DFT results

Task: estimate the PBE result for tetragonal MgAlSi (space group P4/nmm).
Answer: computed energy gap 0.00 eV

Task: estimate the r²SCAN result for blue gold (AuIn2) (uniaxial strain ε = -1% along [001]).
Answer: near-Fermi-level density of states (DOS, window half-width ≈ 0.2 eV) 0.329 states/eV per atom, average vF 12.12 10⁵ m/s, E_strained − E_unstrained 0.030 meV per atom and σ (uniaxial, tension positive) -0.277 GPa

Task: estimate the PET-MAD-S 1.6 (machine-learned potential) result for cubic ordered W0.75Mo0.25 (space group Pm-3m).
Answer: mean atomic volume 16.1 A^3/atom

Q: What does PBEsol give for cubic Cr3Ge (space group Pm-3n) (same cell size and shape as Cr3Si)?
A: The near-Fermi-level density of states (DOS, window half-width ≈ 0.2 eV) is 0.707 states/eV per atom and the maximum local spin moment is 0.000 Bohr magnetons.

Q: What does PBE give for tetragonal NbTiMo (space group I4mm)?
A: The near-Fermi-level density of states (DOS, window half-width ≈ 0.2 eV) is 1.464 states/eV per atom and the average vF is 3.102 10⁵ m/s.

Task: estimate the PBE result for cubic Ni2AgSn (space group Fm-3m) (remark: doubtful: it includes the strain energy of another functional's geometry).
Answer: heat of formation -0.02 eV atom⁻¹

Q: What does PET-MAD-S 1.6 (machine-learned potential) give for Hf2TiN3 (space group P-3m1)?
A: The heat of formation is -1.93 eV atom⁻¹.

Task: estimate the PBEsol result for tetragonal NbCo2Al (space group P4/mmm).
Answer: lattice parameter a 2.766 Å, c lattice constant 6.509 Å, density ρ 7.929 g/cm3 and mean NN distance 2.497 Å

Task: estimate the PET-OMAD-S (machine-learned potential) result for MoB (space group I41/amd).
Answer: elastic constant C44 184.4 GPa, Poisson's ratio (Voigt–Reuss–Hill average) 0.243, longitudinal acoustic velocity (polycrystalline average) 7.696 km/s, speed of sound (shear waves, polycrystal) 4.484 km/s and θD from the mean sound velocity 683.6 K
In the lab, MoB (phase not stated) shows a Debye temperature of 553 K (calorimetric, low-temperature specific heat).

Task: estimate the RPBE result for Hf2TiNbN4 (space group I-4m2).
Answer: heat of formation -1.35 eV atom⁻¹

Task: estimate the PBEsol result for TiMoHfC (space group P63mc).
Answer: computed energy gap 0.00 eV

Task: estimate the PET-OMAD-S (machine-learned potential) result for rhombohedral ordered Na0.5Li0.5NbO3 (space group R3).
Answer: speed of sound (shear waves, polycrystal) 2.940 km/s and θD from the mean sound velocity 427.6 K

Q: What does PET-OMAD-S (machine-learned potential) give for MgAgAs (space group F-43m)?
A: The mean atomic volume is 19.8 A^3/atom.
Measurements on it find a volume of 20.25 Å³/atom (diffraction).

Q: What does PBEsol give for antifluorite dilithium telluride (uniaxial strain ε = -1.2% along [111])?
A: The lattice parameter a is 6.432 Å, the density ρ is 3.531 g/cm3, the mean NN distance is 2.770 Å, the smallest first-neighbour distance of lithium is 2.770 Å, the distance from Li to its farthest first-shell neighbor is 2.790 Å and the average transverse strain is 0.239 %.
When unstrained Li2Te (fluorite, Fm-3m) is measured, a = 6.5 Å (X-ray diffraction) and the density is 3.39 g/cm³ (X-ray).

Q: What does PBEsol give for rock-salt NaCl (space group Fm-3m)?
A: The mean atomic volume is 21.8 A^3/atom.
Experimentally, NaCl (Fm-3m) has a volume of 22.43 Å³/atom (diffraction).

Task: estimate the LDA result for cuprite red copper oxide (+1% (001) biaxial strain).
Answer: mean atomic volume 12.4 A^3/atom
In experiments on unstrained Cu2O (Pn-3m), the volume is 12.96 Å³/atom (diffraction).